How well do first-principles methods describe Na2Cu(SO4)2·6H2O (P21/c)?

Volume: expt.: 10.97 Å³/atom (291 K, diffraction) | calculated: r2SCAN 9.64 Å³/atom; r2SCAN+U 9.63 Å³/atom; r2SCAN+U+rVV10 9.37 Å³/atom